Computed values

Formula & Space group & Case & Theory & Remark & Result & experiment \\
\hline
orthorhombic tridymite (SiO2) & C2221 & +0.8% biaxial strain in the (010) plane & DFT-HSE06 & - & calculated minimum direct band gap 7.386 eV; energy relative to the unstrained structure 0.011 meV per atom; mean biaxial stress (tension positive) 0.318 GPa & unstrained SiO2 (P42/mnm): optical gap = 8.75 eV (single crystal, 290 K, optical absorption threshold) \\
CsHTe & #11 & - & vdW-DF2 & - & calculated minimum direct band gap 2.121 eV & - \\
SnCd$_6$O$_8$ & #225 & at 2 GPa & DFT-HSE06 & - & calculated minimum direct band gap 1.456 eV & - \\
CO$_2$ & #136 & at 2 GPa & HSE06+D3 & - & calculated minimum direct band gap 9.041 eV & - \\
MgCd$_3$S$_2$Te$_2$ & #25 & +1.6% biaxial strain in the (100) plane, other dimensions held & DD-RSH-CAM & - & calculated minimum direct band gap 1.810 eV & - \\
Ag3TlHfS4 & P-43m & - & RS-DDH & - & calculated minimum direct band gap 3.834 eV & - \\
BaSBr & #12 & - & GLLB-SC & - & calculated minimum direct band gap 4.229 eV & - \\
TiSnPtSe6 & P3m1 & - & HSE06+D3(BJ) & doubtful & calculated minimum direct band gap 0.642 eV & - \\
LiP3O8 & C2/m & on the lattice of LiAs3O8 & DFT-HSE06 & - & calculated minimum direct band gap 4.579 eV & - \\
BrI & Cmcm & -1% biaxial strain in the (001) plane & HSE06+D3 & - & calculated minimum direct band gap 2.518 eV; energy relative to the unstrained structure 0.299 meV per atom; mean biaxial stress (tension positive) -0.065 GPa & - \\
TaLaN$_2$O & #69 & -1.5% uniaxial strain along [100] & MGGAC & - & calculated minimum direct band gap 1.276 eV & unstrained TaLaN2O (alloy, Imma): band gap = 2.0 eV (optical measurement) \\
Cu2HfSe3 & C2/m & - & DFT-HSE06 & - & calculated minimum direct band gap 1.623 eV & - \\
Pb4Sn3Te7 & R3m & -2.4% biaxial strain in the (0001) plane & DFT-r2SCAN & doubtful: the gap is so narrow that the bands may be crossed or inverted & calculated minimum direct band gap 0.455 eV & - \\
BiScO$_3$ & #9 & +0.75% uniaxial strain along [001] & DFT-HSE06 & - & calculated minimum direct band gap 3.973 eV & - \\
thortveitite-type Sc$_2$Si$_2$O$_7$ & - & at 10 GPa & DFT-PBEsol & - & calculated minimum direct band gap 4.875 eV & - \\
Pb$_4$SrSe$_4$S & #71 & - & DFT-HSE06 & - & calculated minimum direct band gap 1.409 eV & - \\
PtZrHfS$_6$ & #156 & - & DFT (LDA) & - & calculated minimum direct band gap 1.090 eV & - \\
MgSn2O3 & C2/m & -2% biaxial strain in the (001) plane & mBEEF & - & calculated minimum direct band gap 2.233 eV & - \\
GaAlBe$_2$Si$_2$As$_6$ & #1 & - & M05 & - & calculated minimum direct band gap 2.617 eV & - \\
ScLuCs$_2$S$_4$ & #166 & - & HSEsol & - & calculated minimum direct band gap 3.439 eV & - \\
C12H8AgN5O3 & C2 & - & HSE06+D3 & - & calculated minimum direct band gap 3.350 eV & - \\
POI$_3$ & #31 & +0.5% uniaxial strain along [001] & DD-RSH-CAM & doubtful: the differences between the cells may be largely numerical noise or rounding & calculated minimum direct band gap 4.552 eV & - \\
Ba$_3$GeO$_5$ & #215 & - & evGW0@r2SCAN & - & calculated minimum direct band gap 4.100 eV & - \\
PoBiBr & P3m1 & +3% uniaxial strain along [11-20], other dimensions held & PBE0 & - & calculated minimum direct band gap 1.680 eV; median of the optical transition energies 4.154 eV & - \\